Within HSE06, Ga6NP5 in P3m1, #156 (ε_biax = +0.5% in the (0001) plane) is found to have a theoretical energy gap of 0.4 eV.
Mg4Pt2Ag in R-3m, #166 (-2.4% biaxial (0001) strain at constant perpendicular cell length) was studied in HSE06, where its theoretical energy gap equals 0.0 eV.
Within evGW0@r2SCAN, C18H10Cl2O2S2 in P-1, #2 is found to have a theoretical energy gap of 3.1 eV. Experimentally, it has an optical gap of 2.08 eV (295 K, optical spectroscopy).
Within OFR2, Cu2SnO4 in C2/m, #12 is found to have a theoretical energy gap of 0.0 eV.
ZrAuIn in P-42m was studied in optB86b-vdW, where its theoretical energy gap equals 0.0 eV.
Within r²SCAN, AgGaTe2 in Amm2 is found to have a theoretical energy gap of 0.0 eV. Experimentally, AgGaTe2 (chalcopyrite, I-42d) has a band gap of 1.32 eV (direct).
Within DD-RSH-CAM, Mg3Nb2O8 in C2/m (-3% uniaxial strain along [100]) is found to have a theoretical energy gap of 7.7 eV.
YNbSe4 in I41/a, #88 was studied in HSE12s, where its theoretical energy gap equals 1.1 eV.
CsRbK2Ca4Bi4 in I4mm, #107 was studied in SCAN0, where its theoretical energy gap equals 2.1 eV.
Within TM, 2H-WTe2 in P63/mmc, #194 is found to have a theoretical energy gap of 0.9 eV. Experimentally, WTe2 (1T' monolayer, Pmn21) has a band gap of 0.06 eV (monolayer, film, ARPES).
Mg2CoZn3 in R-3m, #166 (strained +1.2% in shear between [11-20] and [1-100]) was studied in PBEsol, where its theoretical energy gap equals 0.0 eV.
Within HSE06, ordered Ga0.6Al0.4As in I-4m2, #119 (ε_biax = +1% in the (001) plane) (remark: doubtful: the k-mesh, or the interpolation on it, may be too coarse) is found to have a theoretical energy gap of 1.7 eV. When Ga0.6Al0.4As (alloy, F-43m) is measured, the band gap is 1.92 eV (film, 296 K, band-edge photoluminescence peak energy, composition by AES).
Within HSE06, PuB12 in Fm-3m, #225 is found to have a theoretical energy gap of 0.0 eV.
AgAuIn2Te4 in I-4, #82 was studied in HSE06, where its theoretical energy gap equals 0.5 eV.
Within LDA, a sheet of Sn2SeTe is found to have a theoretical energy gap of 0.4 eV.
Zr4Pt4SiGe3 in Pm, #6 was studied in AM05, where its theoretical energy gap equals 0.0 eV.
Within GW (G₀W₀@HSE06), NaCaLaBr6 in P3, #143 (in the NaSrLaBr6 lattice) is found to have a theoretical energy gap of 6.6 eV.
Within vdW-DF-cx, InPbS3 in C2/m, #12 is found to have a theoretical energy gap of 0.0 eV.
Within revM06, Bi3SbV4O16 in P2, #3 (ε_biax = -1.6% in the (100) plane) is found to have a theoretical energy gap of 4.8 eV.
Within HSE06, Sr4BaO5 in I4/m is found to have a theoretical energy gap of 4.0 eV.
Within LC-ωPBE, RbCuC2 in P42/mmc, #131 is found to have a theoretical energy gap of 8.1 eV.
Within HSE06, Zn4NiAgGa2 in P4/mmm, #123 is found to have a theoretical energy gap of 0.0 eV.
B19 WIr in Pmma, #51 (strained +3.38% in shear between [001] and [100]) was studied in HSE06, where its theoretical energy gap equals 0.0 eV.
SrRuTeO6 in P312, #149 (ε_biax = -0.75% in the (0001) plane) was studied in HSE06, where its theoretical energy gap equals 1.9 eV.
Within HSE06, Cs2CuIrI6 in Fm-3m, #225 is found to have a theoretical energy gap of 0.7 eV.
Y2TiMoCSi2 in P1 was studied in r²SCAN, where its theoretical energy gap equals 0.0 eV.
Within EV93, YSF in P63/mmc, #194 is found to have a theoretical energy gap of 3.0 eV.
TiPt2 in I41/amd was studied in PBEsol, where its theoretical energy gap equals 0.0 eV.
Ca2Ta2O7 in Fd-3m, #227 (uniaxially strained by +0.5% along [110]) was studied in HSE06, where its theoretical energy gap equals 3.8 eV.
U3Ru2NiAl3 in P-62m, #189 was studied in r²SCAN, where its theoretical energy gap equals 0.0 eV.
Within LAK, TiRuAl5 in P4/mmm (-3% biaxial strain in the (001) plane, other dimensions held) is found to have a theoretical energy gap of 0.0 eV.
Within LDA, CdCoAl4O8 in F-43m, #216 is found to have a theoretical energy gap of 0.3 eV.